CHGNet 0.3.0 (machine-learned potential) run on orthorhombic Al3 N2 P1 [Cmc21], -3% uniaxial strain parallel to [001] finished: volume per atom = 13.1 Å3/atom
GGA-PBEsol run on rhombohedral ordered Mg0.2Zn0.8S0.8Se0.2 [R3m] finished: harmonic mean of the directional hole effective masses = 0.524 m₀
r2SCAN+rVV10 run on MgZnO2 [Cm] finished: calculated direct band gap = 2.526 eV; vs experiment: MgZnO2 (alloy, P63mc): band gap = 4.5 eV (film)
PET-MAD-S 1.6 (machine-learned potential) run on orthorhombic As3 B4 In4 P5 [Pmm2] finished: G_VRH = 50.34 GPa, Young's modulus E in the Hill approximation = 128.0 GPa, Voigt-Reuss-Hill Poisson ratio ν_VRH = 0.272, HV (empirical estimate) = 7.601 GPa, longitudinal wave speed cL in a polycrystal = 5.723 km/s, transverse sound velocity vt of the polycrystalline aggregate = 3.204 km/s
GGA-PBE run on Sn2Si3CGe4 [R3m], +3% biaxial strain in the (0001) plane finished: εzz (z normal to the (0001) plane) = -1.173 %
PET-OMat-S (machine-learned potential) run on CdCu3O4 [Pm-3m] finished: longitudinal wave speed cL in a polycrystal = 5.165 km/s, transverse sound velocity vt of the polycrystalline aggregate = 1.814 km/s, Debye temperature ΘD from the average sound velocity = 277.7 K
GGA-PBEsol run on CdZn4S5 [I-4m2] (remark: doubtful: it includes the strain energy of another functional's geometry) finished: ΔEf = -0.80 eV atom⁻¹
LDA run on cubic potassium hexachloroniobate(V) [F-43m], biaxially strained by +1.6% in the (001) plane finished: calculated bandgap = 1.73 eV
AM05 run on rhombohedral Ga2 In1 N3 [R3] (remark: doubtful: it includes the strain energy of another functional's geometry) finished: ΔEf = -0.28 eV atom⁻¹
GGA-PBEsol run on Zn3SSeTe [P3m1], -1.5% biaxial strain in the (0001) plane finished: volume per atom = 22.6 Å3/atom
GGA-PBE run on rhombohedral Mo1 N3 Ta1 W1 [R3], biaxially strained by +1.5% in the (0001) plane (remark: without LO-TO splitting) finished: maximum zone-center phonon frequency (no LO-TO splitting) = 520 1/cm
GGA-PBEsol run on trigonal Ge2 Pd3 Pt2 Si3 [P3m1], under 5 GPa pressure finished: volume per atom = 16.0 Å3/atom
GGA-PBE run on R8 germanium [R-3], biaxially strained by +2.4% in the (0001) plane (remark: doubtful: the average over energy may be far from the value at the Fermi level itself, and can even change the other way) finished: D(E) averaged from about 0.2 eV below to about 0.2 eV above EF = 0.150 states/eV per atom
GGA-PBE run on hexagonal lithium indate [P-6m2] (remark: doubtful) finished: εs = 12.9
r2SCAN+D4 run on rhombohedral gallium monophosphide [R-3m], biaxially strained by +1% in the (11-20) plane finished: strain energy = 2.430 meV/atom, average in-plane normal stress (+ tensile, − compressive) = 1.912 GPa
PBE+D3(BJ) run on tetragonal ordered Cd0.5Hg0.5I2 [P-4m2] finished: volume per atom = 40.3 Å3/atom
GGA-PBE run on tetragonal In2 Pt8 Te1 [P4/mmm], biaxially strained by -1.5% in the (001) plane finished: D(E) averaged from about 0.4 eV below to about 0.4 eV above EF = 0.424 states/eV per atom
GGA-PBE run on tetragonal barium trisulfide [P-421m] finished: ΔEf = -1.08 eV atom⁻¹
GGA-PBEsol run on monoclinic Ir1 Ni1 Si4 Ti2 [Pm] finished: calculated bandgap = 0.00 eV
GGA-PBE run on tetragonal Fe10 Na1 P10 Sr4 [I4/m] finished: net magnetic moment μ = 0.00 μB per atom
PBEsol+D3 run on trigonal ordered AlAs0.5Sb0.5 [P3m1] finished: bulk elastic modulus = 63 GPa
GGA-PBE run on orthorhombic Ba1 Cd1 Sn2 [Amm2] finished: D(E) averaged from about 0.2 eV below to about 0.2 eV above EF = 0.441 states/eV per atom
GGA-PBEsol run on orthorhombic Co2 Fe2 Hf1 Y1 [Imm2] finished: calculated bandgap = 0.00 eV
PW91 run on akimotoite (MgSiO3) [R-3] finished: volume per atom = 9.0 Å3/atom; vs experiment: volume = 8.75 Å³/atom (diffraction)
MACE-MPA-0 (machine-learned potential) run on baddeleyite-type NbNO, biaxially strained by +3% in the (001) plane finished: strain energy = 22.61 meV/atom, average in-plane normal stress (+ tensile, − compressive) = 10.54 GPa
vdW-DF-cx run on tetragonal indium monophosphide [P4/nmm] (remark: doubtful) finished: D(E) averaged from about 0.2 eV below to about 0.2 eV above EF = 0.267 states/eV per atom
GGA-PBE run on AgInIr4O8 [F-43m] finished: D(E) averaged from about 0.4 eV below to about 0.4 eV above EF = 0.379 states/eV per atom
GGA-PBE run on CsCl-type RhFe finished: density ρ = 9.708 g/cc, average distance from each atom to its closest neighbor = 2.603 angstrom, unit-cell edge length a = 3.006 angstrom, mean distance d_avg of the 8 nearest atoms from the Fe site = 2.603 angstrom; vs experiment: a = 2.983 Å (CsCl type)
GGA-PBEsol run on ZrTiO4 [Cmmm], +2.25% uniaxial strain along [010], other dimensions held (remark: doubtful) finished: conduction-band effective mass = 0.96 m₀
PW91 run on trigonal Cr1 Hf1 Sb2 [P-3m1] (remark: not the ground state) finished: volume per atom = 23.1 Å3/atom
LDA run on orthorhombic C1 N2 Ti2 W1 [Imm2] (remark: doubtful: it includes the strain energy of another functional's geometry) finished: ΔEf = -1.30 eV atom⁻¹
PET-OMAD-S (machine-learned potential) run on ZnAl4 [Ccce] (remark: without LO-TO splitting) finished: maximum zone-center phonon frequency (no LO-TO splitting) = 322 1/cm